DFT results

PdPt<sub>3</sub>Ge<sub>2</sub>Si<sub>2</sub> [Pm, #6], biaxial ε<sub>∥</sub> = -2.4%, (001) plane / LDA / theoretical VBM–CBM gap: 0.00 eV
GaAl<sub>2</sub>Sb<sub>3</sub> [Cc, #9] / HSE06@PBE / theoretical VBM–CBM gap: 1.51 eV
HfZrN2 [P-6m2], +2.4% uniaxial strain along [0001] / r2SCAN / theoretical VBM–CBM gap: 0.00 eV
Pd4Au3Ag2Sn3 [P-3m1], +1.2% biaxial strain in the (11-20) plane / r2SCAN / theoretical VBM–CBM gap: 0.00 eV
AuAsO<sub>2</sub> [P4mm, #99] / PBE / theoretical VBM–CBM gap: 0.00 eV
trigonal LiNbO<sub>3</sub>, uniaxial strain ε = -0.5% along [11-20] / LDA / theoretical VBM–CBM gap: 3.40 eV; vs measured: LiNbO3 (R3c): optical gap 3.95 eV (taking the gap as indirect, at an unstated temperature, by optical absorption, on a near-stoichiometric single crystal)
InCu<sub>2</sub> [P6/mmm, #191], in the LaCu<sub>2</sub> lattice / r2SCAN / theoretical VBM–CBM gap: 0.00 eV
2H-SiC [P6<sub>3</sub>mc, #186] / GLLB-SC / theoretical VBM–CBM gap: 3.86 eV; vs measured: band gap 3.3 eV (2H, 298 K, indirect, approximate)